Calculated properties

We ran DFT-r2SCAN on the (11-20) face of trigonal Na2BaS2 in No. 164 (slab thickness = 11.4 Å) and found that its electron affinity is 1.63 eV.
We ran DFT-PBE on the (10-10) face of wurtzite InSb in No. 186 (slab thickness = 8.0 Å) (remark: doubtful: it includes the strain energy of another functional's geometry) and found that its surface energy σ is 0.32 J/m^2.
We ran EAM (force field) on monoclinic Ni2Fe3 in No. 12 and found that its lowest zone-center optical phonon frequency (negative if imaginary) is 93.92 cm^-1.
When α-MgH2 in P42/mnm is calculated with PET-OMat-S (machine-learned potential), the VRH shear modulus G is 33.59 GPa, the Young's modulus E in the Hill approximation is 82.23 GPa, the c11 is 71.08 GPa, the c12 is 34.24 GPa, the c13 is 29.67 GPa and the c33 is 129.4 GPa.
We ran SevenNet-0+D3(BJ) (machine-learned potential) on MgCdHgO3 in Cm and found that its bulk modulus B_0 is 98 GPa.
We ran r²SCAN+rVV10 on hexagonal BN in No. 187 and found that its mean atomic volume is 8.8 Å³ per atom. In experiments on BN (F-43m), the volume is 5.91 Å³/atom (diffraction).
We ran PBE+D3(BJ) on the neutral point defect Vac_Se in monoclinic MoWS3Se in No. 8 (simulation box of 36 atoms) and found that its average outward relaxation of the first-neighbor shell around the defect is -0.024 Å and its maximum host-atom displacement Δr_max is 0.096 Å.
When GaAl2SbAs2 in P3m1 is calculated with HSEsol, the theoretical minimum direct band gap is 0.580 eV.
We ran MACE-MPA-0 (machine-learned potential) on Cu substituting for Ag (site 1 of 2) in Ag3Cl2Br in Immm (1 in 15) and found that its ΔE_sub is 0.24 eV.
We ran DFT-HSE06 on a two-dimensional crystal of Hf2Se3S and found that its electron affinity is 4.85 eV.
We ran DFT-r2SCAN on gray tin (Sn) and found that its mean atomic volume is 35.3 Å³ per atom. Measurements on it find a volume of 34.19 Å³/atom (diffraction).
When a two-dimensional crystal of orthorhombic SnGeS2 in No. 26 (4L) is calculated with PBE0@PBE (remark: doubtful), the electron affinity is 4.16 eV.
We ran PBE+D3(BJ) on the (0 0 1) face of rock-salt LiF (slab thickness = 13.7 Å) and found that its ionization potential is 7.78 eV. In the lab, LiF (Fm-3m) shows an ionisation energy of 12.3 eV (approximate; called work function, vacuum level to valence band top).
When the (1 0 0) face of tetragonal SnCdNa2Te4 in No. 121 (slab thickness = 8.2 Å) is calculated with DFT-PBEsol, the surface energy σ is 0.18 J/m^2.
When the point defect Sb_Ge in tetragonal Si3CGe2 in No. 119 (25% Sb substitution) is calculated with r²SCAN+D3(BJ), the average DOS within approximately ±0.4 eV of the Fermi level is 0.185 states/eV per atom.
We ran DFT-PBEsol on trigonal Nb2TaC3 in No. 164 and found that its heat of formation is -0.66 eV/atom.
When a neutral Hf vacancy (site 2 of 2) in Hf3Zr2N5 in C2/m (30-atom cell) is calculated with r²SCAN+SOC, the average DOS within approximately ±0.4 eV of the Fermi level is 0.231 states/eV per atom.
We ran PET-MAD-S 1.6 (machine-learned potential) on As substituting for Te (site 3 of 5) in Mg2BeCd2Te5 in Cm (1 in 15) and found that its ΔE_sub is 1.23 eV.
We ran rev-vdW-DF2 on the point defect Bi_Zr in trigonal PtZrS4 in No. 156 (1 in every 4 substituted) (remark: doubtful: it includes the strain energy of another functional's geometry) and found that its ΔE_sub is 5.04 eV.
When the (010) surface of Si2N2O in Cmc21 (5.5 Å film) is calculated with PBE0@PBE, the theoretical bandgap energy is 4.70 eV.
We ran PBE+D3(BJ) on the point defect Si_Ga (site 2 of 2) in monoclinic Al3Ga2InP6 in No. 6 (1 in every 4 substituted) (remark: doubtful: it includes the strain energy of another functional's geometry) and found that its ΔE_sub is 1.33 eV.
When cubic Au3Na in No. 225 is calculated with DFT-PBE, the Γ-point frequency of the computational cell's topmost phonon branch is 241.9 cm^-1.
When orthorhombic BaH2 in No. 62 is calculated with HSE06@PBE, the theoretical bandgap energy is 3.80 eV.
We ran DFT (LDA) on a two-dimensional crystal of orthorhombic VMoTe4 in No. 51 (layer count 1) and found that its electron work function is 5.19 eV.